Calculated properties

sodium lead iron fluoride (NaPbFe₂F₉) [C2/c] by PBE+U → largest spin moment on one atom 4.420 μB
TaWGe2Si2 [Amm2] by GGA-PBE → volume 15 Å³ per atom
SiGe₅ [I4̄m2], 4.5 GPa by rev-vdW-DF2 → volume 21 Å³ per atom
PtPdGeSi [Pm], -2% uniaxial deformation along [100] by DFT-LDA → density of states within about 0.2 eV of the Fermi level 0.248 states/eV per atom
scandium nitride [Fm3̄m], ε = +2% along [111], all other strain components zero by GGA-PBE → density of states within about 0.2 eV of the Fermi level 0.025 states/eV per atom
zirconium titanium nitride (ZrTi₂N₃) [C2/m], -2.4% isotropic strain within the (010) plane by TPSS → computed band gap 0.0 eV
ordered NaCl₀.₈Br₀.₂ [R3̄m], -1.5% isotropic strain within the (0001) plane by GGA-PBEsol → strain normal to the (0001) plane 1.335 %
cubic hafnium oxide [Fm3̄m] by SevenNet-0 (machine-learned potential) (remark: without LO-TO splitting) → top optical phonon 585 cm⁻¹ [measured: HfO2 (P21/c): highest zone-centre phonon = 773 cm⁻¹ (Raman scattering)]
B2 HfRu [Pm3̄m] by optB88-vdW → elastic constant C44 76.93 GPa, Poisson's ratio (Hill average) 0.292, longitudinal speed of sound in a polycrystal 4.912 km/s, transverse speed of sound in a polycrystal 2.663 km/s, elastic Debye temperature 343.7 K
TiTaMo₂ intermetallic [Fm3̄m] by GGA-PBEsol → density of states within about 0.2 eV of the Fermi level 1.214 states/eV per atom, mean Fermi velocity 4.877 10⁵ m/s
Ge2Si5C5 [P3m1], at 1 GPa by r²SCAN → density of states within about 0.4 eV of the Fermi level 0.197 states/eV per atom
scandium indium aluminum oxide (ScInAl₂O₆) [R3], -1.5% uniaxial deformation along [0001] by GGA-PBE → energy relative to the unstrained cell 1.704 meV/atom, uniaxial stress, positive in tension -3.222 GPa
3C-SiC [F-43m], +1% uniaxial strain along [110] by LDA (VWN) → hole mass (harmonic mean over directions) 0.499 m_e [measured: unstrained SiC (3C, F-43m): hole mass = 0.45 m_e]
ordered In₀.₂₅Ga₀.₇₅Sb [P3m1], +1.5% isotropic strain within the (0001) plane by GGA-PBE → volume 33 Å³ per atom
HfZrTaNb2N5 [Imm2], +3.6% shear strain between [001] and [100] by r²SCAN → density of states within about 0.2 eV of the Fermi level 0.362 states/eV per atom, energy relative to the unstrained cell 9.559 meV/atom, shear stress 7.653 GPa
cobalt nickel silicide (Co₂NiSi₆) [Fmmm] by GGA-PBEsol → lattice constant a 5.319 Å, lattice constant b 5.323 Å, lattice constant c 16.02 Å, density 5.054 g/cm³, mean distance to the nearest neighbour 2.294 Å